DFT results

## Bi₂In₄S₉ (No. 11)
HSE06 with spin-orbit coupling results
theoretical band gap: 2.2 eV

## Pb₆(BAs₄O₁₆)(AsO₄) (No. 81)
DD-RSH-CAM with spin-orbit coupling results
theoretical band gap: 5.5 eV

## Sr₂SiS₄ (No. 11)
evGW0 results
theoretical band gap: 5.0 eV
experiment: band gap = 4.35 eV (monoclinic P21/m, powder, diffuse reflectance)

## Bi₂FeGaO₆ (No. 1)
HSE06 hybrid DFT results
theoretical band gap: 3.2 eV

## AuCu3-type YSn₃ (No. 221)
r2SCAN meta-GGA results
theoretical band gap: 0.0 eV

## Ba₉Y₂Si₆O₂₄ (No. 148)
an optimally tuned hybrid with spin-orbit coupling results
theoretical band gap: 7.6 eV

## Pb₃TiO₅ (No. 4)
DD-r2SCANH with spin-orbit coupling results
theoretical band gap: 3.9 eV

## MnGa₂F₆ (No. 62)
HSE06 hybrid DFT results
theoretical band gap: 5.2 eV

## Cs₂NaGaP₂ (No. 72), start: r²SCAN
GW (G0W0@r2SCAN) results
theoretical band gap: 2.5 eV

## RaTiO₃ (No. 160)
DD-RSH-CAM with spin-orbit coupling results
theoretical band gap: 5.3 eV

## CaLaCrTiO₆ (No. 7)
HSE06 hybrid DFT results
theoretical band gap: 3.8 eV

## Ag₂BeSiTe₄ (No. 82)
DD-r2SCANH with spin-orbit coupling results
theoretical band gap: 1.6 eV